First-principles data

Ti2TaCu6Pt3 (space group Pmm2) / AM05 (remark: doubtful: it includes the strain energy of another functional's geometry) / enthalpy of formation: -0.16 eV atom⁻¹
epsilon-ZrH<sub>2</sub> (space group I4/mmm) / GGA-PBEsol / V/N: 9.0 Å³ per atom; vs experiment: volume 9.25 Å³/atom (diffraction)